With r2SCAN, of the electrons alone, at long wavelengths, we obtain for Rb₂Sr₂W₃O₁₂ in R3̄ a refractive index of 2.159 and a Δn of 0.080. With PBEsol, we obtain for RbAsH₂ in Pc a ρ_calc of 3.38 g/cc. With r2SCAN+rVV10, we obtain for ScRhO3 in R3c a magnetic moment per atom of 0.00 μB/atom. Calculations on TaGa3 in I4/mmm with PBEsol yield a magnetic moment per atom of 0.00 μB/atom. With r2SCAN, we obtain for LiLaGeS₄ in P2₁/m a computed VBM–CBM gap of 2.45 eV. Calculations on KTaTe3 in P63/mmc with r2SCAN+rVV10 yield a hyperbolic bandwidth of 0.00 eV, a C* (CIE L*C*h) of 20, a color coordinate L* of 61, an a* of 14, a b* of 14 and a lowest principal plasma energy of 1.43 eV. With r2SCAN, we obtain for ScPtZnGa in F-43m a ρ_calc of 9.78 g/cc, a cohesive energy of 4.24 eV/atom and an electronic density of states at the Fermi level N(EF) of 0.365 per eV per atom. With r2SCAN, we obtain for Yb₃HgPbH₂ in I4mm an E_form of -0.71 eV/atom. Calculations on rutile tin(IV) oxide in P4₂/mnm with r2SCAN yield an electron effective mass of 0.23 m0. In the lab, it shows an electron mass of 0.3 m_e (density-of-states). With r2SCAN, we obtain for SrSn₄As₅ in R3̄m an α_sol (flat surface) of 41 %, a localized surface plasmon resonance quality factor −ε1/ε2 at 633 nm of 0.00, a R(633 nm) of 54 % and a visible light transmittance of a film 10 nm thick of 15 %. Calculations on RbAg2PO4 in I-42m with DD-r2SCANH with spin-orbit coupling yield a DD-r2SCANH minimum direct gap minus fundamental gap of 0.98 eV. Calculations on Ti₃Os in Fm3̄m with r2SCAN yield a ρ_calc of 8.82 g/cc, a cohesive energy of 5.97 eV/atom and an electronic density of states at the Fermi level N(EF) of 0.533 per eV per atom. Calculations on KTa(BO3)2 in R-3 with HSE06 (remark: without LO-TO splitting) yield a maximum zone-center phonon frequency (no LO-TO splitting) of 1256 cm-1. Calculations on ScFeGa₅ in P4/mmm with r2SCAN yield a volume of 16.2 A^3/atom. With r2SCAN, we obtain for NaHg₂ScO₄ in P2/m a magnetic moment per atom of 0.00 μB/atom. Calculations on PbInCl₃ in R3c with r2SCAN yield an electron effective mass of 1.30 m0. Calculations on NiAlSi in F4̄3m with PBEsol yield an intrinsic resistivity at 300 K of 6.5 uOhm cm. With r2SCAN+rVV10, we obtain for TlSe-type thallium monosulfide a magnetic moment per atom of 0.00 μB/atom. Calculations on ZrNiAs in Pnma with r2SCAN yield a ρ_calc of 8.13 g/cc, an energy relative to competing phases of 2 meV per atom, a cohesive energy of 5.36 eV/atom and an electronic density of states at the Fermi level N(EF) of 0.44 per eV per atom. With PBE with spin-orbit coupling, by independent particles and with the shift to HSE06's gap, we obtain for YBi₂O₄Cl in P4/mmm (gap: HSE06, wavelength: 589, thickness: 500) an ε∞ (IPA+SOC) of 5.39. Calculations on P₂Te₄O₁₃ in P2₁/c with HSE06 yield a computed VBM–CBM gap of 4.50 eV. With optB86b-vdW, we obtain for ScAlCO in R3̄m a ρ_calc of 3.57 g/cc. With HSE06, we obtain for MgSb2O6 in P-31m a volume of 11.7 A^3/atom. As measured, MgSb2O6 (P42/mnm) has a volume of 10.97 Å³/atom (diffraction). With phonons alone in r2SCAN, at 300 K, we obtain for Li₄PdPt₃H₄ in P4/mmm an electron mean free path λ at 300 K (r2SCAN) of 26.8 nm. Calculations on LiCuZn in Imma with PBEsol yield a magnetic moment per atom of 0.00 μB/atom. With HSE06, we obtain for bismuth orthotantalate in C2/c an E_form of -2.21 eV/atom. Calculations on calcium metatantalate in Pnma with GW (G0W0 from r2SCAN) yield a computed VBM–CBM gap of 5.55 eV. Experiment gives CaTa2O6 (phase not stated) a band gap of 4.0 eV. With r2SCAN, we obtain for antimony orthophosphate in P2₁/m a ρ_calc of 4.29 g/cc, an energy relative to competing phases of -71 meV per atom and a cohesive energy of 4.91 eV/atom. As measured, SbPO4 (P21/m) has a density of 4.45 g/cm³ (X-ray density). With r2SCAN+rVV10, we obtain for Ca₃O₂(OH)₂ in P6₃mc a magnetic moment per atom of 0.00 μB/atom. Calculations on AgSnSb in P2₁3 with PBEsol yield a computed VBM–CBM gap of 0.00 eV. Calculations on Hg2P2Se6 in P-1 with r2SCAN+rVV10 yield a volume of 26.8 A^3/atom. As measured, Hg2P2Se6 (C2/c) has a volume of 25.06 Å³/atom (diffraction). Calculations on TlIF₆ in R3̄ with r2SCAN+rVV10 yield a volume of 16.1 A^3/atom.